Calculated properties

compound	symmetry	case	method	remark	result	measured
Li2GeS3	Cc	-	PET-OMAD-S+D3(BJ) (machine-learned potential)	-	mean atomic volume 19.0 Å³/atom	-
Lu4IrAuAg2	R-3m	-3.6% uniaxial strain along [0001]	GGA-PBEsol	-	mean atomic volume 20.0 Å³/atom	-
Ca3SbPO8	R3m	-	MACE-MPA-0 (machine-learned potential)	-	mean atomic volume 13.6 Å³/atom	-
InCuPI	I212121	-	DFT-LDA	-	mean atomic volume 25.8 Å³/atom	-
SrIr2	Fd-3m	-	GGA-PBE	-	lattice parameter a 7.751 Å; crystallographic density Dx 13.46 g/cc; average nearest-neighbor distance 2.898 Å; minimum distance from Sr to its nearest neighbors 3.214 Å; maximum distance from Sr to its first-shell neighbors 3.356 Å	a = 7.7 Å (C15)
PbCsClBr2	P4/mmm	-	MACE-MPA-0+D3(BJ) (machine-learned potential)	without LO-TO splitting	ω_max(Γ) 130 1/cm	-
AlSc5Y2N8	P4/mmm	-	GGA-PBEsol	-	crystallographic density Dx 4.798 g/cc; average nearest-neighbor distance 2.192 Å; lattice parameter a 4.574 Å; c-axis length 8.962 Å; mean distance between the aluminum site and the 6 closest atoms 2.213 Å	-
CsCdN3O6	R3	-	MACE-MPA-0+D3(BJ) (machine-learned potential)	-	mean atomic volume 15.2 Å³/atom	volume 14.77 Å³/atom (diffraction)